Calculated properties

When VPt2 (Immm) is measured, the volume is 14.39 Å³/atom (diffraction).
Q: What does r2SCAN+rVV10 give for MoPt2-type VPt2 [Immm]?
A: The volume is 14.4 Å³ per atom.

As measured, TlTaS3 (Pnma) has a volume of 22.97 Å³/atom (diffraction).
Task: estimate the r2SCAN meta-GGA result for TlTaS3 [Pnma, #62].
Answer: volume 23.8 Å³ per atom

Q: What does r2SCAN+D3 give for alpha-CoI2 [P-3m1, #164] (remark: D3 may have made this false)?
A: The volume is 30.8 Å³ per atom.

In experiments on HgTe (F-43m), the volume is 33.70 Å³/atom (diffraction).
Task: estimate the GGA-PBE result for HgTe [F-43m, #216].
Answer: volume 36.8 Å³ per atom

In the lab, ErPt2 (Fd-3m) shows a volume of 18.11 Å³/atom (diffraction).
Q: What does r2SCAN meta-GGA give for ErPt2 Laves phase?
A: The volume is 18.3 Å³ per atom.

Q: What does GGA-PBEsol give for LaAu2Ge2 [I4/mmm, #139]?
A: The volume is 20.4 Å³ per atom.

When CoTiO3 (R-3) is measured, the volume is 10.31 Å³/atom (diffraction).
Q: What does AM05 give for CoTiO3 [R-3, #148]?
A: The volume is 9.9 Å³ per atom.

In experiments on AuCl3 (P21/c), the volume is 26.81 Å³/atom (diffraction).
Q: What does GGA-PBE give for AuCl3 [P2_1/c, #14] (remark: it relaxed far from the starting structure)?
A: The volume is 34.3 Å³ per atom.

Q: What does r2SCANh give for Tl2CdSnSe4 [I-42m, #121]?
A: The volume is 28.8 Å³ per atom.

In experiments on LuPt3 (Pm-3m), the volume is 16.33 Å³/atom (diffraction).
Q: What does GGA-PBE give for L12 LuPt3?
A: The volume is 17.0 Å³ per atom.

In experiments on Ta4AlC3 (P63/mmc), the volume is 12.64 Å³/atom (293 K, diffraction).
Q: What does HSE06+D3 give for Ta4AlC3 MAX phase?
A: The volume is 12.3 Å³ per atom.

In the lab, PdGa (P213) shows a volume of 14.68 Å³/atom (295 K, diffraction).
Q: What does revTPSS give for B20 PdGa?
A: The volume is 14.5 Å³ per atom.

Experimentally, NbNi3 (Pmmn) has a volume of 12.32 Å³/atom (diffraction).
Task: estimate the r2SCAN+rVV10 result for NbNi3 [Pmmn].
Answer: volume 11.9 Å³ per atom

Measurements on AgF (Fm-3m) find a volume of 14.89 Å³/atom (diffraction).
Task: estimate the r2SCAN+rVV10 result for rock-salt AgF [Fm-3m, #225].
Answer: volume 14.6 Å³ per atom

In experiments on GaN (P63mc), the volume is 11.52 Å³/atom (diffraction).
Task: estimate the GGA-PBE result for hexagonal GaN.
Answer: volume 11.8 Å³ per atom

In experiments on CrS (P63/mmc), the volume is 14.81 Å³/atom (diffraction).
Q: What does GGA-PBEsol give for monoclinic CrS?
A: The volume is 12.9 Å³ per atom.